{"compound": "hexagonal ZrSiC2", "space_group": "P6_3mc", "method": "PBEsol", "remark": "doubtful: it includes the strain energy of another functional's geometry", "ΔH_f [eV per atom]": 0.03}
{"compound": "La-123 (Ba2LaCu3O7)", "system": "external pressure of 5 GPa", "method": "PBEsol", "atomic volume [Å³ per atom]": 13.0}
{"compound": "diamond-cubic Ge", "method": "PBE", "atomic volume [Å³ per atom]": 24.0, "experiment": "volume = 22.64 Å³/atom (298 K, diffraction)"}
{"compound": "trigonal AgCu6In5", "space_group": "P3m1", "method": "MACE-MPA-0 (machine-learned potential)", "bulk modulus [GPa]": 62}
{"compound": "ordered GaTe0.5Se0.5", "system": "two-dimensional crystal, uniaxially strained by +4.5% along a shortest lattice vector", "method": "HSE06", "remark": "doubtful", "E_vac − E_VBM [eV]": 6.11}
{"compound": "cubic Mo2MnSi", "space_group": "Fm-3m", "method": "MACE-MPA-0 (machine-learned potential)", "remark": "not the ground state; without LO-TO splitting", "maximum zone-center phonon frequency (no LO-TO splitting) [cm⁻¹]": 280}
{"compound": "trigonal ordered ZnS0.5Se0.5", "space_group": "P3m1", "system": "external pressure of 3 GPa", "method": "PBE", "atomic volume [Å³ per atom]": 20.9}
{"compound": "skutterudite RhSb3", "method": "HSEsol", "calculated E_g^dir [eV]": 0.188}
{"compound": "hcp Ir", "system": "-2% (0001) biaxial strain", "method": "GFN1-xTB (tight binding)", "atomic volume [Å³ per atom]": 15.0, "experiment": "unstrained Ir (Fm-3m): volume = 14.15 Å³/atom (diffraction)"}
{"compound": "tetragonal VOF3", "space_group": "P-42_1m", "method": "LDA+U", "remark": "doubtful: it includes the strain energy of another functional's geometry", "ΔE relative to Pnc2 [meV per atom]": -86.86}
{"compound": "orthorhombic VSeO5", "space_group": "Pnma", "system": "using the SnSeO5 cell parameters", "method": "PBE", "calculated band gap [eV]": 0.00}
{"compound": "Co3Sn2S2", "space_group": "R-3m", "system": "+0.5% biaxial strain in the (0001) plane", "method": "PBE", "(0001) out-of-plane strain [%]": -0.295}
{"compound": "BiSb3Se3Te3", "system": "two-dimensional crystal, biaxially strained in plane by +1.2%", "method": "HSE06@PBE", "remark": "doubtful", "E_vac − E_VBM [eV]": 5.21}
{"compound": "trigonal SnTa2CGe2", "space_group": "P3m1", "method": "rev-vdW-DF2", "ΔH_f [eV per atom]": 0.34}
{"compound": "marcasite FeTe2", "method": "LDA", "remark": "doubtful: the gap is so narrow that the bands may be crossed or inverted", "calculated band gap [eV]": 0.04, "experiment": "band gap = 0.35 eV (electrical transport)"}
{"compound": "AlTaO4", "space_group": "C2/m", "system": "-3.6% biaxial strain in the (001) plane, other dimensions held", "method": "PBE", "harmonic average of the effective mass of holes over crystal directions [m₀]": 2.473, "elastic strain energy [meV per atom]": 46.91, "average in-plane normal stress (+ tensile, − compressive) [GPa]": -18.95}